Simulation summary

Q: What does PET-OMAD-S (machine-learned potential) give for Ga4AlAs2Sb3 (Imm2, no. 44) (under biaxial strain of -2% in the (100) plane)?
A: The mean atomic volume is 25 Å3/atom.

Q: What does PBEsol give for Y3AlTe6 (R-3, no. 148)?
A: The mean atomic volume is 31 Å3/atom.

Task: estimate the PET-OMat-S (machine-learned potential) result for CoRuAs2 (P2_1/m, no. 11).
Answer: mean atomic volume 15 Å3/atom

Task: estimate the HSE06+D3 result for carbon dioxide phase I.
Answer: mean atomic volume 15 Å3/atom
In the lab, it shows a volume of 14.82 Å³/atom (150 K, diffraction).

Q: What does r2SCAN give for Sc5RhAg4 (P4/mmm, no. 123)?
A: The mean atomic volume is 19 Å3/atom.

Task: estimate the MACE-MPA-0 (machine-learned potential) result for Zr2V3Mo2 (R-3m, no. 166) (remark: doubtful: it relaxed to a cell whose proportions differ from the given one's by over 8%).
Answer: mean atomic volume 17 Å3/atom

Task: estimate the r2SCAN result for Ba3PbO5 (P-43m, no. 215).
Answer: mean atomic volume 21 Å3/atom

Q: What does r2SCAN+rVV10 give for CdFeC2O6 (R-3, no. 148) (spin polarization neglected)?
A: The mean atomic volume is 10 Å3/atom.

Q: What does PBEsol give for BaCa2Sn (Cmcm) (-0.8% biaxial strain in the (001) plane)?
A: The mean atomic volume is 38 Å3/atom.

Q: What does OFR2 give for Nb3Ru4Ti (I4/mmm)?
A: The mean atomic volume is 15 Å3/atom.

Q: What does PET-OMAD-S+D3(BJ) (machine-learned potential) give for TaNb2VN4 (Pmm2, no. 25) (under biaxial strain of +1% in the (001) plane)?
A: The mean atomic volume is 10 Å3/atom.

Task: estimate the PBEsol result for VMnFeGa (F-43m, no. 216) (uniaxial strain ∥ [111]: +3.6%).
Answer: mean atomic volume 12 Å3/atom